First-principles data

1. Au2Pt4CdMg5 [I4/mmm], at p = 5 GPa: DFT (r2SCAN) density of states within about 0.4 eV of the Fermi level 0.230 states/eV per atom
2. AlPOSe3 [P1]: hybrid DFT (HSE06) (remark: doubtful: it includes the strain energy of another functional's geometry) formation energy -0.96 eV per atom
3. SnBa4P [P4/mmm]: hybrid DFT (HSE06) calculated band gap 0.00 eV
4. PtNb [P4/mmm]: DFT (r2SCAN) density of states within about 0.2 eV of the Fermi level 0.549 states/eV per atom, mean Fermi velocity 6.517 10⁵ m/s, shear modulus (Hill average) 122.1 GPa, Young's modulus (Hill average) 315.1 GPa, elastic constant C11 457.2 GPa, elastic constant C12 98.92 GPa
5. Al4Ir5Ge [P4/mmm], uniaxial ε_[110] = +2%, ε_⊥ = 0: DFT (r2SCAN) (remark: doubtful: the k-mesh, or the interpolation on it, may be too coarse; without LO-TO splitting) highest zone-center phonon 427 cm⁻¹
6. BaSr3Mg2As4 [Cm]: DFT (PBEsol) hole mass (harmonic mean over directions) 0.377 m_e, shear modulus (Hill average) 24.45 GPa, Young's modulus (Hill average) 61.17 GPa, Poisson's ratio (Hill average) 0.251, longitudinal speed of sound in a polycrystal 4.143 km/s
7. Ca4RuIr3Ga2Si2 [Fmm2]: DFT (r2SCAN) formation energy -0.75 eV per atom
8. AgTlS [P-6m2]: DFT (PBEsol) lowest optical phonon at the zone centre (negative if imaginary) 54.60 cm⁻¹
9. InCu4Y [F-43m]: PET-OMAD-S (machine-learned potential) (remark: without LO-TO splitting) highest zone-center phonon 258 cm⁻¹
10. AlPd3 [P63/mmc], at the lattice parameters of Ag3Al: hybrid DFT (HSE06) calculated band gap 0.00 eV
11. NbAlO4 [Cmmm]: SCAN+rVV10 electron effective mass 0.91 electron masses
12. Al3P2As [I-4m2], biaxially strained by +0.5% in the (001) plane: hybrid DFT (HSE06) volume 21.3 Å³ per atom
13. emplectite (BiCuS2), -2.4% [001] uniaxial strain: PET-OMat-S+D3(BJ) (machine-learned potential) mean lattice thermal conductivity at 300 K 2.788 W/(m K), mean lattice thermal conductivity at 300 K with a single isotope of each element 2.794 W/(m K); vs experiment: unstrained BiCuS2 (Pnma): thermal conductivity = 0.5 W/(m K) (300 K)
14. PdRuTi4 [P4/mmm]: PET-OMat-S (machine-learned potential) volume 15.7 Å³ per atom
15. La2InGa [P4/mmm]: rev-vdW-DF2 volume 28.2 Å³ per atom
16. RhMnTiGe [F-43m], biaxially strained by -1.6% in the (001) plane: DFT (PBEsol) lowest optical phonon at the zone centre (negative if imaginary) 216.9 cm⁻¹
17. Mg2BaAs2 [I4/mmm]: DFT (PBEsol) formation energy -0.92 eV per atom
18. VTi3Si2 [Cmmm]: AM05 (remark: doubtful: it includes the strain energy of another functional's geometry) formation energy -0.60 eV per atom
19. SrBaS2O8 [P-3m1]: DFT (r2SCAN) formation energy -2.38 eV per atom
20. BiTaNa2O6 [R3]: DFT (PBEsol) hole mass (harmonic mean over directions) 3.735 m_e, shear modulus (Hill average) 67.28 GPa, Young's modulus (Hill average) 172.0 GPa, elastic constant C11 236.0 GPa, elastic constant C12 69.66 GPa
21. AlScN2 [R3m], biaxially strained by +2% in the (0001) plane: DFT (PBEsol) lowest optical phonon at the zone centre (negative if imaginary) 172.9 cm⁻¹, mean lattice thermal conductivity at 300 K 60.98 W/(m K), lattice thermal conductivity across the c axis at 300 K 69.06 W/(m K), lattice thermal conductivity along the c axis at 300 K 44.82 W/(m K), mean lattice thermal conductivity at 300 K with a single isotope of each element 61.02 W/(m K)
22. GaN, -1.2% [1-100] uniaxial strain: DFT (r2SCAN) volume 11.4 Å³ per atom; vs experiment: unstrained GaN (P63mc): volume = 11.52 Å³/atom (diffraction)
23. GaZnTaGe [I-4m2]: hybrid DFT (HSE06) lowest optical phonon at the zone centre (negative if imaginary) 62.95 cm⁻¹
24. PtTeF2 [P21/m]: rVV10 electron effective mass 0.44 electron masses
25. PtRh2Cd [Cmmm]: DFT (r2SCAN) formation energy -0.06 eV per atom
26. Al4PtSi [P4/mmm]: AM05 formation energy -0.43 eV per atom
27. zircon-type VScO4: optB88-vdW calculated band gap 2.52 eV; vs experiment: optical gap = 3.49 eV (77 K, lowest band of the luminescence excitation spectrum)
28. Sr4TiSnO8 [C2/m]: DFT (PBEsol) static dielectric constant 25.9
29. SnIn2Ni3 [R32]: r2SCAN+rVV10 volume 17.0 Å³ per atom
30. Ga2In3As2P3 [R3m]: PET-MAD-S 1.6+D3(BJ) (machine-learned potential) (remark: without LO-TO splitting) highest zone-center phonon 369 cm⁻¹
31. Mg2SrSb2O8 [R-3]: DFT (PBEsol) hole mass (harmonic mean over directions) 2.561 m_e, shear modulus (Hill average) 28.39 GPa, Young's modulus (Hill average) 73.96 GPa, elastic constant C11 146.8 GPa, elastic constant C12 70.50 GPa
32. ZnSiN2 [R3m], at p = 5 GPa: PET-OMAD-S+D3(BJ) (machine-learned potential) volume 10.0 Å³ per atom